First-principles data

(100)-oriented Ni4ZnAl surface (C2/m), 7.6-Å-thick slab by DFT (PBEsol) => density of electronic states g(E) within roughly 0.2 eV on either side of the Fermi level 1.146 states/eV per atom
(11-20)-oriented Sc4Zn3Al surface (R-3m), 7.0-Å-thick slab by HSE12 => work function 4.04 eV
WRh5 (Amm2) by DFT (PBEsol) => density of electronic states g(E) within roughly 0.2 eV on either side of the Fermi level 0.989 states/eV per atom, arithmetic mean of the Voigt and Reuss shear moduli 134.8 GPa, Hill-averaged Young's modulus 352.2 GPa, Poisson's ratio (Hill) 0.307, longitudinal acoustic velocity (polycrystalline average) 5.877 km s⁻¹, polycrystalline transverse sound velocity 3.103 km s⁻¹
(0001)-oriented Co surface (P6/mmm), 6.4-Å-thick slab by hybrid DFT (HSE06) (remark: doubtful: the run may have ended in a false, metastable or unconverged electronic or spin state) => density of electronic states g(E) within roughly 0.2 eV on either side of the Fermi level 0.337 states/eV per atom, spin polarization near the Fermi level -3.85 %, largest on-site spin moment 2.222 Bohr magnetons
MgO (Fm-3m), Rh substituting for Mg, 1 in 27 by DFT (LDA) (remark: doubtful: it includes the strain energy of another functional's geometry) => ΔE_sub 6.32 eV
HfTi2S3Se3 (Cm) by rev-vdW-DF2 => formation energy -1.38 eV/atom
baddeleyite-type HfO2 by hybrid DFT (HSE06) => formation energy -3.64 eV/atom; vs measured: formation enthalpy = -1145 kJ/mol, or -3.955 eV/atom (298 K, Barin thermochemical tables)
Rb2CuAuCl6 (I4/mmm) by PET-OMat-S (machine-learned potential) => formation energy -1.25 eV/atom
Hf3Zr2S2Se8, P substituting for Se (site 4 of 8) in a sheet, 12.5% P by DFT (r2SCAN) => cell parameter a 3.729 Å, b-axis lattice constant 32.50 Å, thickness between the outermost atoms 3.261 Å, mean distance between the dopant and its 3 nearest neighbours 2.583 Å, per-atom area change ΔA/A_0 -1.106 %
MgHfAs2, (11-20)-oriented film, approximately 8 Å thick, indexed in the ordered unit cell, with Sb on the outermost As sites by DFT (PBEsol) => work function 4.51 eV
Sr2SiO4 (P21/m) by SevenNet-l3i5 (machine-learned potential) => lowest optical-branch frequency at the BZ center (negative for an imaginary mode) -34.40 cm-1
Ba2CuO3 (Immm), bismuth substituting for copper, 11.1% Bi substitution by DFT (PBEsol) (remark: doubtful: the cells may differ in a second way, such as a distortion that only some of them made, so their differences needn't come from the stated change) => density of electronic states g(E) within roughly 0.4 eV on either side of the Fermi level 0.141 states/eV per atom
alpha-RuI3 (R-3), nanosheet, number of layers: 2 by TM => work function 5.36 eV
Ca4Mg3 (I4/mmm) by MACE-MPA-0 (machine-learned potential) => atomic volume 33.1 Å³ per atom
TiTa2NbC4 (P4/mmm), neutral antisite niobium on the titanium sublattice, 32 atoms per supercell by DFT (r2SCAN) => avg. 1NN radial relaxation around the defect (+ outward, − inward) 0.026 Å, maximum host-atom displacement 0.032 Å
ZnPS3 (R-3), nanosheet, number of layers: 4 by rVV10 => calculated band gap 1.77 eV; vs measured: bulk ZnPS3 (C2/m): band gap = 3.5 eV